First-principles data

Task: estimate the MACE-MPA-0 (machine-learned potential) result for Ge₃STe₂ in No. 139.
Answer: elastic constant C44 16.32 GPa, Poisson's ratio (Hill average) 0.262, longitudinal speed of sound in a polycrystal 4.056 km/s, transverse speed of sound in a polycrystal 2.305 km/s and elastic Debye temperature 261.6 K

Q: What does PET-OMAD-S (machine-learned potential) give for InGa₃Al₂N₆ in No. 156?
A: The elastic constant C44 is 75.57 GPa.

Q: What does optB88-vdW give for B2 TiRu in Pm-3m?
A: The elastic constant C44 is 84.87 GPa, the Poisson's ratio (Hill average) is 0.292, the longitudinal speed of sound in a polycrystal is 6.532 km/s, the transverse speed of sound in a polycrystal is 3.540 km/s and the elastic Debye temperature is 481.6 K.

Task: estimate the DFT-r2SCAN result for face-centered cubic copper.
Answer: elastic constant C44 91.42 GPa, Poisson's ratio (Hill average) 0.342, longitudinal speed of sound in a polycrystal 5.095 km/s, transverse speed of sound in a polycrystal 2.497 km/s and elastic Debye temperature 370.4 K
Experimentally, it has a C44 of 75.4 GPa (cubic, single crystal, 298 K), a Poisson's ratio of 0.36 (commercially pure), a longitudinal speed of sound of 4.759 km/s (annealed), a transverse speed of sound of 2.31 km/s (298 K, isotropic medium value) and a Debye temperature of 340 K (fcc).

Q: What does SevenNet-0+D3(BJ) (machine-learned potential) give for CdCl2-type cadmium(II) bromide?
A: The elastic constant C44 is 4.79 GPa and the Poisson's ratio (Hill average) is 0.308.

Task: estimate the MACE-MPA-0 (machine-learned potential) result for YInGa₂O₆ in No. 146.
Answer: elastic constant C44 60.29 GPa, Poisson's ratio (Hill average) 0.326, longitudinal speed of sound in a polycrystal 6.391 km/s, transverse speed of sound in a polycrystal 3.247 km/s and elastic Debye temperature 473.2 K

Task: estimate the DFT-PBE result for AlScO₃ in No. 221.
Answer: elastic constant C44 126.0 GPa, Poisson's ratio (Hill average) 0.235, longitudinal speed of sound in a polycrystal 9.573 km/s, transverse speed of sound in a polycrystal 5.634 km/s and elastic Debye temperature 872.0 K
Measurements on AlScO3 (Pnma) find a transverse speed of sound of 4.86 km/s (polycrystal, bulk density 4.15 g/cm3). Measurements on AlScO3 (perovskite, Pnma) find a longitudinal speed of sound of 10.08 km/s (isotropic aggregate value).

Task: estimate the PET-MAD-S 1.6 (machine-learned potential) result for PdPtSbPb in No. 156.
Answer: elastic constant C44 33.68 GPa, Poisson's ratio (Hill average) 0.368, longitudinal speed of sound in a polycrystal 3.349 km/s, transverse speed of sound in a polycrystal 1.529 km/s and elastic Debye temperature 184.4 K

Task: estimate the RPBE result for B2 CoFe in No. 221.
Answer: elastic constant C44 119.8 GPa and largest spin moment on one atom 2.831 μB
When CoFe (Pm-3m) is measured, the ordered moment is 2.9 μB (for Fe).

Q: What does PET-MAD-S 1.6 (machine-learned potential) give for NbCu₅ in No. 182?
A: The elastic constant C44 is 34.59 GPa, the Poisson's ratio (Hill average) is 0.352, the longitudinal speed of sound in a polycrystal is 5.001 km/s, the transverse speed of sound in a polycrystal is 2.391 km/s and the elastic Debye temperature is 342.9 K.

Q: What does PET-OMat-S (machine-learned potential) give for CrTiN₂ in No. 123 (with the lattice vectors of CrZrN₂)?
A: The elastic constant C44 is 96.27 GPa, the Poisson's ratio (Hill average) is 0.264, the longitudinal speed of sound in a polycrystal is 6.827 km/s, the transverse speed of sound in a polycrystal is 3.864 km/s and the elastic Debye temperature is 576.9 K.

Task: estimate the DFT-PBEsol result for body-centered cubic molybdenum.
Answer: elastic constant C44 105.7 GPa, Poisson's ratio (Hill average) 0.306, longitudinal speed of sound in a polycrystal 6.557 km/s, transverse speed of sound in a polycrystal 3.466 km/s and elastic Debye temperature 463.9 K
In the lab, Mo (Im-3m) shows a C44 of 110 GPa (single crystal, 293 K, ultrasonic), a Poisson's ratio of 0.293 (bcc, 298 K), a longitudinal speed of sound of 6475 m/s (293 K), a transverse speed of sound of 3.35 km/s (polycrystal, 295 K) and a Debye temperature of 460 K (bcc).